| compound | space group | case | functional | V/N [Å³/atom] | measured |
|---|---|---|---|---|---|
| wurtzite AlN | P63mc | -2% uniaxial strain along [0001] | PBE | 11 | unstrained AlN (P63mc): volume = 10.43 Å³/atom (diffraction) |
| cubic Cu<sub>6</sub>FeGeS<sub>8</sub> | F-43m | - | PBEsol | 17 | - |
| orthorhombic Hf<sub>2</sub>NbVO<sub>8</sub> | Cmm2 | -3% axial strain in the [100] direction | PBEsol | 11 | - |
| tetragonal Pb<sub>6</sub>S<sub>3</sub>Se<sub>2</sub>Te | P4/mmm | - | PET-OMAD-S (machine-learned potential) | 28 | - |